First-principles data

Calculations on ilmenite zinc metastannate with r2SCAN yield a volume per atom of 11 Å3/atom. With r2SCAN+SOC, we obtain for La3BiAs2 in Immm, orthorhombic a volume per atom of 32 Å3/atom. Calculations on Lu2ScSn3O6 in C2/m, monoclinic with HISS yield a volume per atom of 16 Å3/atom. Calculations on TaNiGa in P-6m2, hexagonal with LDA yield a volume per atom of 14 Å3/atom. With PBEsol, we obtain for Cu2CdPbS2Te2 in Fmm2, orthorhombic (pressure: 2 GPa) a volume per atom of 25 Å3/atom. In the lab, unstrained GaN (P63mc) shows a volume of 11.52 Å³/atom (diffraction). Calculations on GaN (gallium(III) nitride) (ε_biax = +1% in the (10-10) plane) with r2SCAN yield a volume per atom of 12 Å3/atom. Calculations on Mg3Pt2Au in P4/mmm with r2SCAN-L yield a volume per atom of 16 Å3/atom. Calculations on LaAuTe2 in C2/m, monoclinic with MACE-MPA-0 (machine-learned potential) (remark: doubtful: it relaxed to a cell whose proportions differ from the given one's by over 8%) yield a volume per atom of 37 Å3/atom.